Q: What does PET-OMAD-S (machine-learned potential) give for TaReSi in P-62m, No. 189?
A: The volume is 14.6 Å^3/atom.

Task: estimate the r²SCAN result for YZrN2 in R-3m.
Answer: ρλ figure of merit for basal-plane transport 12.29 10⁻¹⁶ Ω m² and bulk resistivity × MFP, c direction 11.25 10⁻¹⁶ Ω m²

Q: What does r²SCAN give for Lu2CrO6 in I-42m?
A: The softest optical mode frequency at q = 0 (negative if unstable) is 74.94 cm⁻¹.

Task: estimate the HSE06 result for LaZr2Ir2 in I4/mmm (at 2 GPa).
Answer: calculated bandgap energy 0.00 eV

Task: estimate the Stillinger-Weber (force field) result for zincblende zinc monosulfide in F-43m, No. 216 (+0.8% (110) biaxial strain) (remark: without LO-TO splitting).
Answer: highest optical phonon frequency at Γ 471 cm⁻¹
When unstrained ZnS (F-43m) is measured, the highest zone-centre phonon is 277.5 cm⁻¹ (16 K, Raman scattering).

Task: estimate the MEAM (force field) result for MoPd4 in I4/m, No. 87 (+3% (001) biaxial strain).
Answer: softest optical mode frequency at q = 0 (negative if unstable) 114.3 cm⁻¹

Task: estimate the r²SCAN result for AgAu2InSb2 in P-4m2, No. 115.
Answer: density of states within about 0.2 eV of the Fermi energy 0.316 states/eV per atom, isotropically averaged Drude plasma energy 4.441 eV, free-carrier plasma energy in the ab plane 4.359 eV, c-axis Drude plasma frequency 4.601 eV, direction-averaged ρλ 19.61 10⁻¹⁶ Ω m² and ρλ figure of merit for basal-plane transport 19.66 10⁻¹⁶ Ω m²

Task: estimate the LDA result for Ca4Cd in I4/m.
Answer: K0 23 GPa

Q: What does HSE06 give for Mg2ScPt3 in P4/mmm?
A: The density of states within about 0.2 eV of the Fermi energy is 0.230 states/eV per atom.

Task: estimate the r²SCAN result for SrZn2GaGe in I4mm, No. 107.
Answer: volume 20.0 Å^3/atom

Q: What does optB88-vdW give for Hf2GeN in P63/mmc, No. 194?
A: The volume is 15.4 Å^3/atom.

Q: What does PBEsol give for Mn3Pb in Pm-3m, No. 221 (remark: not the ground state)?
A: The volume is 14.4 Å^3/atom.